Calculated properties

DFT-r2SCAN gives Cu3Ga intermetallic (No. 194) a volume of 12.1 A^3/atom.
r2SCANh gives In4S5Se (No. 74) a volume of 24.2 A^3/atom.
As measured, GdO4V (I41/amd) has a volume of 13.63 Å³/atom (diffraction). DFT-r2SCAN predicts that zircon GdO4V has a volume of 13.8 A^3/atom.
r2SCAN+rVV10 predicts that Cu2GaBS4 (I-4) has a volume of 16.1 A^3/atom.
r2SCAN+U gives NbV2O6 (Amm2) a volume of 10.7 A^3/atom.
DFT-r2SCAN predicts that Cs3AuSn4 intermetallic (No. 59) has a volume of 43.9 A^3/atom.
DFT-r2SCAN predicts that the lutetium iridium boride LuIr3B2 (No. 191) has a volume of 13.2 A^3/atom.
DFT-r2SCAN predicts that LiNbO3-type O3SnZn has a volume of 11.2 A^3/atom.
r2SCAN+rVV10 predicts that Au3HfTe4 (P-43m) has a volume of 29.1 A^3/atom.
r2SCAN+rVV10 predicts that Cd2Mg2SeTe3 (No. 35) has a volume of 32.2 A^3/atom.
r2SCAN+rVV10 predicts that AsCs5F2S4 (No. 38) has a volume of 34.8 A^3/atom.
DFT-r2SCAN predicts that the terbium iridium germanide Tb3Ir2Ge3 (No. 63) has a volume of 20.2 A^3/atom.
In experiments on CoNbO4 (C2/m), the volume is 11.76 Å³/atom (diffraction). DFT-r2SCAN gives the cobalt niobium oxide CoNbO4 (No. 12) a volume of 11.7 A^3/atom.
DFT-r2SCAN gives Ni5InAs (P4/mmm) a volume of 12.8 A^3/atom.
r2SCAN+rVV10 gives AsCl3F6HOSb (No. 62) a volume of 17.3 A^3/atom.
As measured, LuRh (Pm-3m) has a volume of 18.53 Å³/atom (diffraction). DFT-r2SCAN gives B2 LuRh a volume of 18.6 A^3/atom.
DFT-r2SCAN predicts that the silver platinum oxide AgPtO2 (No. 10) has a volume of 13.5 A^3/atom.
r2SCAN+rVV10 gives RaSbO2I (Cmcm) a volume of 25.7 A^3/atom.
DFT-r2SCAN predicts that Ti2ReAl3 intermetallic (No. 194) has a volume of 15.7 A^3/atom.
DFT-r2SCAN predicts that Li2Ga7 intermetallic (No. 8) has a volume of 18.8 A^3/atom.
Experimentally, CuInSe2 (I-42d) has a volume of 24.26 Å³/atom (diffraction). DFT-r2SCAN gives chalcopyrite CuInSe2 (I-42d) a volume of 24.6 A^3/atom.
Experiment gives MnMoO4 (C2/m) a volume of 14.23 Å³/atom (diffraction). DFT-HSE06 gives wolframite-type MnMoO4 a volume of 11.4 A^3/atom.
DFT-r2SCAN predicts that Ca5Ni3 intermetallic (No. 12) has a volume of 26.5 A^3/atom.
DFT-r2SCAN gives Ni3Ir8 (C2/m) a volume of 13.3 A^3/atom.